* L12 MnPt3, ferromagnetic alignment: AM05 cell volume per atom 14.4 A^3/atom; vs measured: MnPt3 (Pm-3m): volume = 14.83 Å³/atom (diffraction)
* As5 B1 Ga3 In1 (R3m, No. 160): GFN1-xTB (tight binding) cell volume per atom 22.0 A^3/atom
* S1 Se5 Si1 Sn2 (P3m1, No. 156): rev-vdW-DF2 cell volume per atom 24.6 A^3/atom
* Ni3 Ti2 (Cmcm, No. 63), uniaxially strained by +1% along [100]: PBEsol cell volume per atom 12.5 A^3/atom
* Ag6 P1 S6 Sb1 (R3, No. 146): MACE-MPA-0 (machine-learned potential) cell volume per atom 22.8 A^3/atom
* AlB2-type zirconium diboride, uniaxially strained by -3% along [1-100]: PBEsol cell volume per atom 9.9 A^3/atom; vs measured: unstrained ZrB2 (P6/mmm): volume = 10.18 Å³/atom (diffraction)
* ordered Mg0.5Zn0.5Pt3 (Fm-3m, No. 225), biaxially strained by -1.6% in the (111) plane: rVV10 cell volume per atom 15.5 A^3/atom
* Pb6S2SeTe3 (Pmmm), +0.75% biaxial strain in the (001) plane: HSE06 cell volume per atom 31.7 A^3/atom
* C6H6S6 (P21/c): HSE06+D3 cell volume per atom 14.0 A^3/atom; vs measured: volume = 13.81 Å³/atom (293 K, diffraction)
* phosphorus trioxide (P2O3) (R3m, No. 160): r2SCAN+rVV10 cell volume per atom 16.5 A^3/atom; vs measured: P2O3 (P21/m): volume = 16.60 Å³/atom (diffraction)
* Cu1 Ir5 (P4/mmm, No. 123): PBEsol cell volume per atom 13.7 A^3/atom
* LaMn2SiN (Cmcm), -0.75% uniaxial strain along [100]: PBEsol cell volume per atom 14.4 A^3/atom
* ScRhIn5 (P4/mmm), +0.5% uniaxial strain along [100]: r²SCAN cell volume per atom 21.9 A^3/atom
* Ge1 Sb2 Se6 Si1 (R-3, No. 148), ordering with R-3 symmetry, 100% of pairs unlike: rev-vdW-DF2 cell volume per atom 26.6 A^3/atom
* Nb2Mo2AgCu3 (P4mm), -0.8% biaxial strain in the (001) plane: PBEsol cell volume per atom 14.8 A^3/atom
* Li2MgBeN2 (R3m): PET-OMat-S (machine-learned potential) cell volume per atom 8.8 A^3/atom